DFT results

According to PW91, Y3Sc2InN6 in P3m1 (remark: doubtful: it includes the strain energy of another functional's geometry) has a formation energy from the elements of -1.68 eV per atom.

At the PBEsol level, a sheet of Hf2ZrS6 (+2% biaxial strain in its plane) (remark: doubtful) shows a strain energy E$_{s}$ of 8.446 meV per atom.

At the PBE level, orthorhombic MoNb in #65 (pressure: 16 GPa) (remark: without LO-TO splitting) shows a highest phonon wavenumber at q = 0 (without LO–TO splitting) of 277 1/cm.

According to PBEsol, rhombohedral AgCu$_{2}$Ni in #160 has a density of states within about 0.2 eV of the Fermi energy of 0.540 states/eV per atom, an average Fermi velocity of 5.352 10⁵ m/s, a ħω_p (directional average) of 6.037 eV, a bare in-plane plasma frequency ω$_{p}$,ab of 6.189 eV, a c-axis Drude plasma frequency of 5.722 eV and a direction-averaged ρλ of 8.054 10⁻¹⁶ Ω m².

At the PBE+U level, HfZrO4 in P-421m shows an atomic volume of 13.0 Å³/atom.

According to PET-OMat-S (machine-learned potential), orthorhombic MgNiZn in #74 (pressure: 12 GPa) has an atomic volume of 13.2 Å³/atom.

At the PBEsol level, trigonal ordered Cd$_{0.25}$Hg$_{0.25}$Zn$_{0.5}$Se in #156 shows a formation energy from the elements of -0.49 eV per atom.

According to PBE, Sn2BiTaO6 in R-3 has a C$_{13}$ of 42.07 GPa, a C$_{33}$ of 86.02 GPa, a C$_{44}$ of 54.61 GPa, a VRH Poisson's ratio of 0.290, an isotropic aggregate V$_{P}$ of 3.918 km/s and a transverse elastic wave velocity in the polycrystal of 2.132 km/s.

At the LDA level, orthorhombic ordered W$_{0.75}$Mo$_{0.25}$Se$_{1.5}$Te$_{0.5}$ in #25 shows a calculated minimum direct band gap of 0.827 eV.

According to LDA, In3GaO6 in R3 (+3% shear strain between [11-20] and [0001]) has a calculated band gap of 0.95 eV.

At the TASK level, rhombohedral Ga$_{2}$InP$_{3}$ in #146 (pressure: 4.5 GPa) shows a calculated band gap of 2.06 eV.

At the SCAN level, rhombohedral C$_{5}$Si$_{3}$Zr$_{2}$ in #160 shows a calculated minimum direct band gap of 1.396 eV.

At the BLYP level, B-Nb2O5 in C2/c shows an effective mass of electrons of 1.25 m0. As measured, Nb2O5 (α) has an electron mass of 4 m_e (oxygen-deficient, n-type, Seebeck effect).

According to optB88-vdW, α-silver(II) fluoride (+3% (001) biaxial strain) has a calculated band gap of 0.00 eV. When unstrained AgF2 (alpha-AgF2, Pbca) is measured, the band gap is 2.2 eV (ceramic, spectroscopic ellipsometry).

According to PBE, rhombohedral ordered ZnSn$_{0.5}$Ge$_{0.5}$O$_{3}$ in #146 (+1.5% (10-10) biaxial strain, out-of-plane dimension fixed) (remark: doubtful) has a hole effective mass m$_{h}$* harmonically averaged over directions of 2.726 m0.

At the SevenNet-0 (machine-learned potential) level, hexagonal N$_{2}$TaV in #174 shows a C$_{44}$ of 36.94 GPa.

At the MACE-MPA-0 (machine-learned potential) level, tetragonal ordered Zr$_{0.5}$Hf$_{0.5}$N in #123 (with the lattice vectors of ZrTiN$_{2}$) shows a minimum optical phonon frequency ω$_{min}$ at the Γ point (imaginary modes negative) of 150.8 1/cm.

At the PBE level, cubic Cu$_{2}$NiTi in #216 (with the lattice vectors of AgCu$_{2}$Ti) shows a density of states within about 0.2 eV of the Fermi energy of 1.036 states/eV per atom, an average Fermi velocity of 3.002 10⁵ m/s and a largest atomic spin magnetic moment of 0.000 μ_B.

At the LDA level, tetragonal CrMoO$_{6}$Sr$_{2}$ in #123 (remark: not the ground state) shows a lattice constant a of 3.869 Å, a c of 7.636 Å, a density of 6.090 g/cm^3, a mean NN distance of 2.054 Å, a min. Mo–1NN distance of 1.930 Å and a longest center-to-vertex distance in the Mo coordination polyhedron of 1.934 Å.

According to GFN1-xTB (tight binding), WS2 in P63/mmc (+3% shear strain between [11-20] and [0001]) has a calculated minimum direct band gap of 2.150 eV. In experiments on unstrained WS2 (P63/mmc), the smallest direct gap is 1.97 eV (spectroscopic ellipsometry).

At the rev-vdW-DF2 level, hexagonal HfS$_{4}$W in #187 shows an atomic volume of 19.8 Å³/atom.

According to PBE+U, Li2Ni3TeO8 in R-3m has a lattice constant a of 5.905 Å and a c of 14.86 Å.

According to PBEsol, rhombohedral CHf$_{5}$P$_{4}$ in #166 has a calculated band gap of 0.00 eV.

At the rev-vdW-DF2 level, orthorhombic ordered Sn$_{0.5}$Ge$_{0.5}$Se$_{0.5}$Te$_{0.5}$ in #26 (-2% (100) biaxial strain) (remark: doubtful: the gap is so narrow that the bands may be inverted) shows a hole effective mass m$_{h}$* harmonically averaged over directions of 0.153 m0.